Calculated properties

gallium aluminum nitride GaAl₂N₃ (space group Cmc2₁) / r2SCAN / volume: 10.7 Å³/atom
ordered Sb₂Se₁.₅S₁.₅ (space group P2/m) / PET-OMat-S+D3(BJ) (machine-learned potential) / volume: 25.2 Å³/atom
intermetallic RuCo₂ (space group P3̄m1) / PET-OMat-S (machine-learned potential) (remark: not the ground state) / volume: 12.1 Å³/atom
KLaTi2O6 (space group I-42m) / PBEsol / volume: 11.7 Å³/atom
ilmenite-type lithium metatantalate / r2SCAN / volume: 11.2 Å³/atom; vs expt.: LiTaO3 (R3c): volume 10.57 Å³/atom (293 K, diffraction)
ordered Ga₀.₂Al₀.₈Sb (space group Imm2) / PBEsol / volume: 29.0 Å³/atom
TiTaO4 (space group Cmmm) / PBEsol / volume: 11.1 Å³/atom
InAlGa4N6 (space group Cm) / PBEsol / volume: 11.9 Å³/atom